Computed values

## Ti2S3Se [P3m1]
PBE+D3(BJ) results
a-axis lattice constant: 3.343 angstrom
lattice constant c: 11.77 angstrom

## GaAl3N4 [Pm]
DFT-PBEsol results
a-axis lattice constant: 5.042 angstrom
b lattice parameter: 3.130 angstrom
lattice constant c: 10.84 angstrom

## TiZrO4 [#119]
DFT-PBEsol results
a-axis lattice constant: 3.887 angstrom
lattice constant c: 10.14 angstrom
ρ: 4.400 g/cm^3
average distance from each atom to its closest neighbor: 1.980 angstrom
mean interatomic distance between titanium and its 6 nearest neighbouring atoms: 1.974 angstrom
expt.: TiZrO4 (orthorhombic, Pbcn): density = 5.15 g/cm³ (theoretical density from unit cell)

## Mo2S3Se [P-3m1], Sb substituting for Se, 1 in 6
r²SCAN+D3(BJ) results
a-axis lattice constant: 3.200 angstrom
lattice constant c: 25.18 angstrom
average bond length at the dopant site (3 nearest neighbors): 2.785 angstrom
volume change per atom: 0.671 %

## Ge3C2 [#8], B_C (site 3 of 4), doped with 12.5% boron
DFT-PBE results
a-axis lattice constant: 18.73 angstrom
b lattice parameter: 3.145 angstrom
lattice constant c: 5.007 angstrom
average bond length at the dopant site (2 nearest neighbors): 1.858 angstrom
volume change per atom: 0.873 %

## La4S3Se3 [Pmc21], Cl substituting for S (site 1 of 3), 8.33% Cl
PBE+D3(BJ) results
a-axis lattice constant: 4.146 angstrom
b lattice parameter: 11.01 angstrom
lattice constant c: 11.34 angstrom
average bond length at the dopant site (5 nearest neighbors): 3.020 angstrom
volume change per atom: -0.146 %

## alpha-AlF3 [#167]
DFT (r2SCAN) results
a-axis lattice constant: 4.872 angstrom
lattice constant c: 12.48 angstrom
expt.: a = 4.925, c = 12.448 Å (diffraction)

## 2H-SnS2 [#164]
PBE+D3(BJ) results
a-axis lattice constant: 3.671 angstrom
lattice constant c: 5.797 angstrom
ρ: 4.486 g/cm^3
average distance from each atom to its closest neighbor: 2.585 angstrom
mean layer spacing: 5.797 angstrom
expt.: a = 3.645 Å (CdI2 type (C6)), density = 4.6 g/cm³

## LaYAlGaO6 [#146], Zn_Al, site fraction 1/4
DFT-PBE results
a-axis lattice constant: 5.493 angstrom
lattice constant c: 13.31 angstrom
average bond length at the dopant site (6 nearest neighbors): 2.052 angstrom
volume change per atom: 2.006 %

## BiSbTe3 [#166], P_Te (next to 3 Sb), doped with 16.7% phosphorus
PBE+D3(BJ) results
a-axis lattice constant: 4.197 angstrom
lattice constant c: 58.90 angstrom
average bond length at the dopant site (3 nearest neighbors): 2.732 angstrom
volume change per atom: -7.856 %

## TiSi2O6 [#5], Nb_Ti, site fraction 1/4
DFT-PBEsol results
a-axis lattice constant: 9.524 angstrom
b lattice parameter: 4.927 angstrom
lattice constant c: 5.741 angstrom
average bond length at the dopant site (4 nearest neighbors): 1.892 angstrom
volume change per atom: 2.064 %

## InGa3O6 [#146], Si_In, site fraction 1/4
DFT-PBEsol results
a-axis lattice constant: 5.105 angstrom
lattice constant c: 13.70 angstrom
average bond length at the dopant site (6 nearest neighbors): 1.853 angstrom
volume change per atom: -1.147 %

## Mg3AsSb [#25]
DFT (r2SCAN) results
a-axis lattice constant: 4.380 angstrom
b lattice parameter: 4.614 angstrom
lattice constant c: 6.514 angstrom

## WMoN2 [#26], Nb_Mo, site fraction 1/8
DFT (r2SCAN) results
a-axis lattice constant: 2.866 angstrom
b lattice parameter: 5.019 angstrom
lattice constant c: 5.660 angstrom
average bond length at the dopant site (6 nearest neighbors): 2.222 angstrom
volume change per atom: 0.594 %

## anatase HfO2
DFT-PBE results
a-axis lattice constant: 4.006 angstrom
lattice constant c: 10.61 angstrom
ρ: 8.212 g/cm^3
average distance from each atom to its closest neighbor: 2.067 angstrom
separation of the closest pair of atoms: 2.067 angstrom
expt.: HfO2 (phase not stated): density = 10.2 g/cm³

## rock-salt TiN, O_N, site fraction 1/16
DFT-PBEsol results
a-axis lattice constant: 4.209 angstrom
average bond length at the dopant site (6 nearest neighbors): 2.200 angstrom
volume change per atom: 0.347 %